DFT results

Cu<sub>4</sub>S<sub>3</sub>O (I-42m, no. 121), pressure: 7.5 GPa by HSE06 -> average DOS within approximately ±0.2 eV of the Fermi level 0.318 states/eV per atom
Ni<sub>2</sub>AuCd (P4/mmm, no. 123), uniaxial [100] strain of +0.5% by r²SCAN -> lowest zone-center optical phonon frequency (negative if imaginary) 83.95 cm⁻¹
Be<sub>2</sub>SSe (P-4m2, no. 115), pressure: 2 GPa by PET-OMat-S (machine-learned potential) -> volume per atom 16 Å³ per atom
GeTe<sub>3</sub> (P4/mmm, no. 123) by SevenNet-0 (machine-learned potential) -> lowest zone-center optical phonon frequency (negative if imaginary) -81.48 cm⁻¹
PdRh<sub>2</sub> (P-3m1, no. 164) by PBEsol -> resistivity–mean free path product in the basal plane 3.964 10⁻¹⁶ Ω m², ρ<sub>0λ</sub> along c 5.120 10⁻¹⁶ Ω m²
AgPd5Al4 (P4/mmm) by r²SCAN -> crystallographic density D<sub>x</sub> 8.526 g cm⁻³, mean NN distance 2.623 Å, lattice parameter a 3.014 Å, c-axis lattice parameter 16.04 Å, average of the 14 shortest interatomic distances from the Ag site 2.972 Å
MnCo2Ge (Fm-3m), at 10 GPa by r²SCAN (remark: without LO-TO splitting) -> highest optical phonon frequency at Γ 305 cm⁻¹
Zr2TaC2 (C2/c) by r²SCAN -> intrinsic resistivity at 300 K 25 uOhm cm
Ti<sub>10</sub>CdIn (C2/m, no. 12), uniaxial [100] strain of -3% by r²SCAN -> lattice parameter a 8.107 Å, b-axis length 8.372 Å, c-axis lattice parameter 6.561 Å, crystallographic density D<sub>x</sub> 5.535 g cm⁻³, mean NN distance 2.853 Å, min. Cd–1NN distance 2.913 Å
Nb<sub>3</sub>C<sub>2</sub>P (P6<sub>3</sub>/mmc, no. 194) by HSE12s -> volume per atom 12 Å³ per atom
AlNiPt<sub>2</sub> (P4/mmm, no. 123) by EAM (force field) -> ω<sub>max</sub>(Γ) of the simulation cell 310.0 cm⁻¹
Hg<sub>4</sub>SSe<sub>3</sub> (Cm, no. 8) by vdW-DF2 (remark: doubtful: it includes the strain energy of another functional's geometry) -> ΔE<sub>f</sub> 0.1 eV/atom
zirconium digermanide (ZrGe<sub>2</sub>) (Fddd, no. 70) by PET-OMAD-S (machine-learned potential) -> volume per atom 18 Å³ per atom [experiment: ZrGe2 (Cmcm): volume 17.78 Å³/atom (diffraction)]
MgNbPd<sub>6</sub> (P4/mmm, no. 123) by HSE06 (remark: without LO-TO splitting) -> highest optical phonon frequency at Γ 244 cm⁻¹
Y<sub>3</sub>Zn<sub>2</sub>In (P4/mmm, no. 123) by LDA (remark: without LO-TO splitting) -> highest optical phonon frequency at Γ 159 cm⁻¹
Al<sub>2</sub>SSe<sub>2</sub> (Cc, no. 9) by PBEsol -> bulk modulus B 31 GPa
Al<sub>5</sub>P<sub>2</sub>AsBi<sub>2</sub> (C2, no. 5) by PBEsol (remark: without LO-TO splitting) -> highest optical phonon frequency at Γ 410 cm⁻¹
SiGe<sub>7</sub> (P-4m2, no. 115), uniaxial [110] strain of -1% by HSE06 -> calculated E<sub>g</sub> (direct) 1.084 eV, strain energy E<sub>s</sub> 0.766 meV per atom, uniaxial stress (tension positive) -1.085 GPa
RhPt<sub>2</sub>Zn<sub>3</sub> (P4/mmm, no. 123) by MACE-MPA-0 (machine-learned potential) -> lowest zone-center optical phonon frequency (negative if imaginary) 76.56 cm⁻¹
Al<sub>4</sub>Nb<sub>7</sub>Mo (I4/mmm, no. 139) by SevenNet-l3i5 (machine-learned potential) (remark: doubtful: it relaxed to a cell whose proportions differ from the given one's by over 8%) -> ΔE<sub>f</sub> -0.2 eV/atom
alpha-rhombohedral boron, uniaxial [11-20] strain of +1.5% by r²SCAN -> strain averaged over the two transverse directions -0.235 %
CoNi<sub>2</sub> (I4/mmm, no. 139), (001)-plane biaxial strain: +0.5% by mBEEF -> magnetization M 1.1 μB/atom
GdAg<sub>2</sub>Si<sub>2</sub> (I4/mmm, no. 139) by PBEsol+U -> magnetization M 0.0 μB/atom
In3SbAs2 (I-4m2) by PBEsol -> ΔE<sub>f</sub> -0.1 eV/atom